When Hg1 S2 Zn1 in #160 is calculated with Boltzmann equation in r²SCAN, the coherence fraction κ_C/(κ_P + κ_C) at 300 K from r2SCAN BTE calculations is 5.94 %, the κ_L,max/κ_L,min at 300 K (r2SCAN, BTE) is 1.69, the 300 K lattice thermal conductivity (LTC) in the lowest-κ direction from r2SCAN Boltzmann transport calculations is 1.18 W/(m·K), the mean relative phonon linewidth at 300 K (BTE, r2SCAN) is 4.58 % and the κ_l,avg at T = 300 K (r²SCAN) is 1.7 W/(m·K).

We ran Boltzmann equation in r²SCAN+rVV10 on stannite Cu2HgGeTe4 in I-42m and found that its coherence fraction κ_C/(κ_P + κ_C) at 300 K from r2SCAN BTE calculations is 3.03 % and its mean relative phonon linewidth at 300 K (BTE, r2SCAN) is 2.12 %.

We ran Boltzmann equation in r²SCAN on Cd1 Cs1 S3 Sm1 in #63 and found that its coherence fraction κ_C/(κ_P + κ_C) at 300 K from r2SCAN BTE calculations is 8.31 %, its κ_L,max/κ_L,min at 300 K (r2SCAN, BTE) is 4.11, its 300 K lattice thermal conductivity (LTC) in the lowest-κ direction from r2SCAN Boltzmann transport calculations is 0.46 W/(m·K), its mean relative phonon linewidth at 300 K (BTE, r2SCAN) is 3.39 % and its κ_l,avg at T = 300 K (r²SCAN) is 1.2 W/(m·K).

When Mg2 S1 Se2 Zn1 in #36 is calculated with Boltzmann equation in r²SCAN+rVV10, the coherence fraction κ_C/(κ_P + κ_C) at 300 K from r2SCAN BTE calculations is 1.41 %, the κ_L,max/κ_L,min at 300 K (r2SCAN, BTE) is 1.13, the 300 K lattice thermal conductivity (LTC) in the lowest-κ direction from r2SCAN Boltzmann transport calculations is 9.38 W/(m·K), the mean relative phonon linewidth at 300 K (BTE, r2SCAN) is 1.16 % and the lattice thermal conductivity (κ_xx + κ_yy + κ_zz)/3 at 300 K (r2SCAN, BTE) is 10.06 W/(m·K).

When diopside-type CaMgGe2O6 is calculated with Boltzmann equation in r²SCAN, the coherence fraction κ_C/(κ_P + κ_C) at 300 K from r2SCAN BTE calculations is 8.65 %, the κ_L,max/κ_L,min at 300 K (r2SCAN, BTE) is 1.69, the 300 K lattice thermal conductivity (LTC) in the lowest-κ direction from r2SCAN Boltzmann transport calculations is 4.43 W/(m·K), the mean relative phonon linewidth at 300 K (BTE, r2SCAN) is 1.66 % and the lattice thermal conductivity (κ_xx + κ_yy + κ_zz)/3 at 300 K (r2SCAN, BTE) is 5.74 W/(m·K).

When B1 Cu2 Ga1 Se4 in #82 is calculated with Boltzmann equation in r²SCAN, the coherence fraction κ_C/(κ_P + κ_C) at 300 K from r2SCAN BTE calculations is 2.00 %, the κ_L,max/κ_L,min at 300 K (r2SCAN, BTE) is 1.09, the 300 K lattice thermal conductivity (LTC) in the lowest-κ direction from r2SCAN Boltzmann transport calculations is 5.17 W/(m·K), the mean relative phonon linewidth at 300 K (BTE, r2SCAN) is 1.80 % and the lattice thermal conductivity (κ_xx + κ_yy + κ_zz)/3 at 300 K (r2SCAN, BTE) is 5.33 W/(m·K).

We ran Boltzmann equation in r²SCAN on Be2 Ca1 N2 in #140 and found that its coherence fraction κ_C/(κ_P + κ_C) at 300 K from r2SCAN BTE calculations is 2.89 %, its κ_L,max/κ_L,min at 300 K (r2SCAN, BTE) is 2.44, its 300 K lattice thermal conductivity (LTC) in the lowest-κ direction from r2SCAN Boltzmann transport calculations is 7.93 W/(m·K), its mean relative phonon linewidth at 300 K (BTE, r2SCAN) is 1.13 % and its κ_l,avg at T = 300 K (r²SCAN) is 15.52 W/(m·K).

When ε-Ag2V4O11 in C2/m is calculated with Boltzmann equation in r²SCAN, the coherence fraction κ_C/(κ_P + κ_C) at 300 K from r2SCAN BTE calculations is 32.68 %, the κ_L,max/κ_L,min at 300 K (r2SCAN, BTE) is 2.91, the 300 K lattice thermal conductivity (LTC) in the lowest-κ direction from r2SCAN Boltzmann transport calculations is 1.08 W/(m·K), the mean relative phonon linewidth at 300 K (BTE, r2SCAN) is 6.23 % and the lattice thermal conductivity (κ_xx + κ_yy + κ_zz)/3 at 300 K (r2SCAN, BTE) is 1.89 W/(m·K).

We ran Boltzmann equation in r²SCAN on Ag2 Ga2 S3 Te1 in #5 and found that its coherence fraction κ_C/(κ_P + κ_C) at 300 K from r2SCAN BTE calculations is 19.17 %, its κ_L,max/κ_L,min at 300 K (r2SCAN, BTE) is 1.25, its 300 K lattice thermal conductivity (LTC) in the lowest-κ direction from r2SCAN Boltzmann transport calculations is 0.56 W/(m·K), its mean relative phonon linewidth at 300 K (BTE, r2SCAN) is 4.39 % and its κ_l,avg at T = 300 K (r²SCAN) is 0.632 W/(m·K).

When In1 Sb1 Te3 in #160 is calculated with Boltzmann equation in r²SCAN+rVV10, the coherence fraction κ_C/(κ_P + κ_C) at 300 K from r2SCAN BTE calculations is 18.70 %, the mode-averaged phonon linewidth normalized by frequency at 300 K in r2SCAN with van der Waals corrections is 5.7 % and the lattice thermal conductivity (κ_xx + κ_yy + κ_zz)/3 at 300 K (r2SCAN, BTE) is 0.75 W/(m·K).

When BaCeO3 in Pnma is calculated with Boltzmann equation in r²SCAN, the coherence fraction κ_C/(κ_P + κ_C) at 300 K from r2SCAN BTE calculations is 22.03 %, the κ_L,max/κ_L,min at 300 K (r2SCAN, BTE) is 1.09, the 300 K lattice thermal conductivity (LTC) in the lowest-κ direction from r2SCAN Boltzmann transport calculations is 1.80 W/(m·K), the mean relative phonon linewidth at 300 K (BTE, r2SCAN) is 5.04 % and the κ_l,avg at T = 300 K (r²SCAN) is 1.9 W/(m·K).

When In2 S2 Te1 in #109 is calculated with Boltzmann equation in r²SCAN+rVV10, the coherence fraction κ_C/(κ_P + κ_C) at 300 K from r2SCAN BTE calculations is 4.69 %, the κ_L,max/κ_L,min at 300 K (r2SCAN, BTE) is 1.04, the 300 K lattice thermal conductivity (LTC) in the lowest-κ direction from r2SCAN Boltzmann transport calculations is 1.73 W/(m·K), the mean relative phonon linewidth at 300 K (BTE, r2SCAN) is 1.87 % and the lattice thermal conductivity (κ_xx + κ_yy + κ_zz)/3 at 300 K (r2SCAN, BTE) is 1.75 W/(m·K).

We ran Boltzmann equation in r²SCAN+rVV10 on F4 Li2 Mg1 in #55 and found that its coherence fraction κ_C/(κ_P + κ_C) at 300 K from r2SCAN BTE calculations is 32.33 %, its κ_L,max/κ_L,min at 300 K (r2SCAN, BTE) is 1.86, its 300 K lattice thermal conductivity (LTC) in the lowest-κ direction from r2SCAN Boltzmann transport calculations is 2.16 W/(m·K), its mean relative phonon linewidth at 300 K (BTE, r2SCAN) is 7.18 % and its r²SCAN+rVV10 κ_l,avg at T = 300 K is 3.01 W/(m·K).

We ran Boltzmann equation in r²SCAN on Hg2 S4 Si1 in #121 and found that its coherence fraction κ_C/(κ_P + κ_C) at 300 K from r2SCAN BTE calculations is 20.62 %, its κ_L,max/κ_L,min at 300 K (r2SCAN, BTE) is 1.05, its 300 K lattice thermal conductivity (LTC) in the lowest-κ direction from r2SCAN Boltzmann transport calculations is 0.52 W/(m·K), its mean relative phonon linewidth at 300 K (BTE, r2SCAN) is 6.02 % and its κ_l,avg at T = 300 K (r²SCAN) is 0.538 W/(m·K).

We ran Boltzmann equation in r²SCAN on Pb2Y2O7 in Fd-3m and found that its coherence fraction κ_C/(κ_P + κ_C) at 300 K from r2SCAN BTE calculations is 11.00 %, its κ_L,max/κ_L,min at 300 K (r2SCAN, BTE) is 1.00, its 300 K lattice thermal conductivity (LTC) in the lowest-κ direction from r2SCAN Boltzmann transport calculations is 4.62 W/(m·K), its mean phonon Γ/ω (r2SCAN, 300 K) is 4.2 % and its κ_l,avg at T = 300 K (r²SCAN) is 4.62 W/(m·K).

When ZnSiAsP in I212121 is calculated with Boltzmann equation in r²SCAN, the coherence fraction κ_C/(κ_P + κ_C) at 300 K from r2SCAN BTE calculations is 0.41 %, the κ_L,max/κ_L,min at 300 K (r2SCAN, BTE) is 1.08, the 300 K lattice thermal conductivity (LTC) in the lowest-κ direction from r2SCAN Boltzmann transport calculations is 19.06 W/(m·K), the mean relative phonon linewidth at 300 K (BTE, r2SCAN) is 0.71 % and the κ_l,avg at T = 300 K (r²SCAN) is 19.9 W/(m·K).

When Ba2 O10 W3 in #12 is calculated with Boltzmann equation in r²SCAN+rVV10, the coherence fraction κ_C/(κ_P + κ_C) at 300 K from r2SCAN BTE calculations is 18.01 % and the mean relative phonon linewidth at 300 K (BTE, r2SCAN) is 2.50 %.

We ran Boltzmann equation in r²SCAN on In1 Lu1 O3 in #185 and found that its coherence fraction κ_C/(κ_P + κ_C) at 300 K from r2SCAN BTE calculations is 5.05 %, its κ_L,max/κ_L,min at 300 K (r2SCAN, BTE) is 1.21, its 300 K lattice thermal conductivity (LTC) in the lowest-κ direction from r2SCAN Boltzmann transport calculations is 8.84 W/(m·K), its mean relative phonon linewidth at 300 K (BTE, r2SCAN) is 2.06 % and its κ_l,avg at T = 300 K (r²SCAN) is 9.46 W/(m·K).

We ran Boltzmann equation in r²SCAN on Al1 Cu1 Se4 Zn2 in #121 and found that its coherence fraction κ_C/(κ_P + κ_C) at 300 K from r2SCAN BTE calculations is 1.52 %, its κ_L,max/κ_L,min at 300 K (r2SCAN, BTE) is 1.05, its lattice thermal conductivity along the least conductive direction at 300 K (r2SCAN) is 8.21 W/(m·K), its mean relative phonon linewidth at 300 K (BTE, r2SCAN) is 1.38 % and its lattice thermal conductivity (κ_xx + κ_yy + κ_zz)/3 at 300 K (r2SCAN, BTE) is 8.34 W/(m·K).

When S1 Se1 Zr1 in #156 is calculated with Boltzmann equation in r²SCAN+rVV10, the coherence fraction κ_C/(κ_P + κ_C) at 300 K from r2SCAN BTE calculations is 0.79 %, the ratio of the largest to the smallest principal lattice thermal conductivity at 300 K in r2SCAN with van der Waals interactions is 4.03, the 300 K lattice thermal conductivity (LTC) in the lowest-κ direction from r2SCAN Boltzmann transport calculations is 3.13 W/(m·K), the mode-averaged phonon linewidth normalized by frequency at 300 K in r2SCAN with van der Waals corrections is 2.4 % and the lattice thermal conductivity (κ_xx + κ_yy + κ_zz)/3 at 300 K (r2SCAN, BTE) is 9.46 W/(m·K).

When wurtz-kesterite Li2ZnSnS4 is calculated with Boltzmann equation in r²SCAN, the coherence fraction κ_C/(κ_P + κ_C) at 300 K from r2SCAN BTE calculations is 1.63 %, the lattice thermal conductivity anisotropy κ_max/κ_min at 300 K (r2SCAN) is 1.28, the lattice thermal conductivity along the least conductive direction at 300 K (r2SCAN) is 6.89 W/(m·K), the mean phonon Γ/ω (r2SCAN, 300 K) is 1.2 % and the lattice thermal conductivity (κ_xx + κ_yy + κ_zz)/3 at 300 K (r2SCAN, BTE) is 7.80 W/(m·K).

When Ag2 Ga2 Se3 Te1 in #5 is calculated with Boltzmann equation in r²SCAN, the coherence fraction κ_C/(κ_P + κ_C) at 300 K from r2SCAN BTE calculations is 13.91 %, the κ_L,max/κ_L,min at 300 K (r2SCAN, BTE) is 1.19, the 300 K lattice thermal conductivity (LTC) in the lowest-κ direction from r2SCAN Boltzmann transport calculations is 0.75 W/(m·K), the mean relative phonon linewidth at 300 K (BTE, r2SCAN) is 4.89 % and the κ_l,avg at T = 300 K (r²SCAN) is 0.803 W/(m·K).

We ran Boltzmann equation in r²SCAN on tarbuttite (zinc hydroxyphosphate) and found that its coherence fraction κ_C/(κ_P + κ_C) at 300 K from r2SCAN BTE calculations is 10.32 %, its κ_L,max/κ_L,min at 300 K (r2SCAN, BTE) is 1.88, its lattice thermal conductivity along the least conductive direction at 300 K (r2SCAN) is 2.35 W/(m·K), its mean relative phonon linewidth at 300 K (BTE, r2SCAN) is 3.41 % and its lattice thermal conductivity (κ_xx + κ_yy + κ_zz)/3 at 300 K (r2SCAN, BTE) is 3.60 W/(m·K).

We ran Boltzmann equation in r²SCAN on yttrium oxyselenide in #164 and found that its coherence fraction κ_C/(κ_P + κ_C) at 300 K from r2SCAN BTE calculations is 0.81 %, its κ_L,max/κ_L,min at 300 K (r2SCAN, BTE) is 1.16, its 300 K lattice thermal conductivity (LTC) in the lowest-κ direction from r2SCAN Boltzmann transport calculations is 13.60 W/(m·K), its mean relative phonon linewidth at 300 K (BTE, r2SCAN) is 1.15 % and its κ_l,avg at T = 300 K (r²SCAN) is 15.04 W/(m·K).

We ran Boltzmann equation in r²SCAN+rVV10 on In2 S5 Sr2 in #164 and found that its coherence fraction κ_C/(κ_P + κ_C) at 300 K from r2SCAN BTE calculations is 2.07 %, its κ_L,max/κ_L,min at 300 K (r2SCAN, BTE) is 4.27, its 300 K lattice thermal conductivity (LTC) in the lowest-κ direction from r2SCAN Boltzmann transport calculations is 1.69 W/(m·K), its mean relative phonon linewidth at 300 K (BTE, r2SCAN) is 1.81 % and its r2SCAN orientation-averaged lattice thermal conductivity κ_lat at T = 300 K (dispersion included for layered and chain crystals) is 5.37 W/(m·K).

When wolframite-type ScTaO4 in P2/c is calculated with Boltzmann equation in r²SCAN, the coherence fraction κ_C/(κ_P + κ_C) at 300 K from r2SCAN BTE calculations is 4.09 %, the κ_L,max/κ_L,min at 300 K (r2SCAN, BTE) is 1.76, the 300 K lattice thermal conductivity (LTC) in the lowest-κ direction from r2SCAN Boltzmann transport calculations is 6.75 W/(m·K), the mean relative phonon linewidth at 300 K (BTE, r2SCAN) is 1.58 %, the lattice thermal conductivity (κ_xx + κ_yy + κ_zz)/3 at 300 K (r2SCAN, BTE) is 9.45 W/(m·K) and the r2SCAN orientationally averaged lattice thermal conductivity κ_lat for 20 nm grains at 300 K is 4.03 W/(m·K).

Experimentally, AgGaTe2 (I-42d) has a thermal conductivity of 1 W/(m K) (chalcopyrite, 300 K). We ran Boltzmann equation in r²SCAN on chalcopyrite silver gallium telluride and found that its coherence fraction κ_C/(κ_P + κ_C) at 300 K from r2SCAN BTE calculations is 5.01 %, its κ_L,max/κ_L,min at 300 K (r2SCAN, BTE) is 1.02, its 300 K lattice thermal conductivity (LTC) in the lowest-κ direction from r2SCAN Boltzmann transport calculations is 1.69 W/(m·K), its mean relative phonon linewidth at 300 K (BTE, r2SCAN) is 3.10 % and its κ_l,avg at T = 300 K (r²SCAN) is 1.7 W/(m·K).

Experimentally, ZnSnAs2 (I-42d) has a thermal conductivity of 15 W/(m K) (chalcopyrite, 300 K). We ran Boltzmann equation in r²SCAN+rVV10 on chalcopyrite ZnSnAs2 in I-42d and found that its coherence fraction κ_C/(κ_P + κ_C) at 300 K from r2SCAN BTE calculations is 1.17 %, its κ_L,max/κ_L,min at 300 K (r2SCAN, BTE) is 1.06, its 300 K lattice thermal conductivity (LTC) in the lowest-κ direction from r2SCAN Boltzmann transport calculations is 17.69 W/(m·K), its mean relative phonon linewidth at 300 K (BTE, r2SCAN) is 1.13 % and its lattice thermal conductivity (κ_xx + κ_yy + κ_zz)/3 at 300 K (r2SCAN, BTE) is 18.02 W/(m·K).

We ran Boltzmann equation in r²SCAN+D4 on SiSe in Pnma and found that its coherence fraction κ_C/(κ_P + κ_C) at 300 K from r2SCAN BTE calculations is 3.00 %, its lattice thermal conductivity (κ_xx + κ_yy + κ_zz)/3 at 300 K (r2SCAN, BTE) is 3.59 W/(m·K), its mean relative phonon linewidth at 300 K (BTE, r2SCAN) is 1.80 %, its 300 K lattice thermal conductivity (LTC) in the lowest-κ direction from r2SCAN Boltzmann transport calculations is 0.98 W/(m·K) and its κ_L,max/κ_L,min at 300 K (r2SCAN, BTE) is 7.56.

We ran Boltzmann equation in r²SCAN on yttrium oxytungstate in #13 and found that its coherence fraction κ_C/(κ_P + κ_C) at 300 K from r2SCAN BTE calculations is 11.23 %, its κ_L,max/κ_L,min at 300 K (r2SCAN, BTE) is 1.39, its 300 K lattice thermal conductivity (LTC) in the lowest-κ direction from r2SCAN Boltzmann transport calculations is 4.12 W/(m·K), its mean relative phonon linewidth at 300 K (BTE, r2SCAN) is 1.92 % and its lattice thermal conductivity (κ_xx + κ_yy + κ_zz)/3 at 300 K (r2SCAN, BTE) is 4.75 W/(m·K).

Measurements on GaP0.5As0.5 (alloy, F-43m) find a thermal conductivity of 0.14 W/(cm K) (polycrystal, 273 K, Te-, Se- or Si-doped, n = 2-4e18 cm-3). We ran Boltzmann equation in r²SCAN+rVV10 on CuPt-ordered Ga2AsP in #160 and found that its coherence fraction κ_C/(κ_P + κ_C) at 300 K from r2SCAN BTE calculations is 0.00 %, its κ_L,max/κ_L,min at 300 K (r2SCAN, BTE) is 1.09, its 300 K lattice thermal conductivity (LTC) in the lowest-κ direction from r2SCAN Boltzmann transport calculations is 40.50 W/(m·K), its mean relative phonon linewidth at 300 K (BTE, r2SCAN) is 0.60 % and its r²SCAN+rVV10 κ_l,avg at T = 300 K is 43.0 W/(m·K).

Experimentally, AlSb (F-43m) has a thermal conductivity of 56 W/(m K) (300 K). When aluminum antimonide in #216 is calculated with Boltzmann equation in r²SCAN, the coherence fraction κ_C/(κ_P + κ_C) at 300 K from r2SCAN BTE calculations is 0.41 %, the κ_L,max/κ_L,min at 300 K (r2SCAN, BTE) is 1.00, the 300 K lattice thermal conductivity (LTC) in the lowest-κ direction from r2SCAN Boltzmann transport calculations is 61.38 W/(m·K), the mean relative phonon linewidth at 300 K (BTE, r2SCAN) is 0.17 % and the κ_l,avg at T = 300 K (r²SCAN) is 61.4 W/(m·K).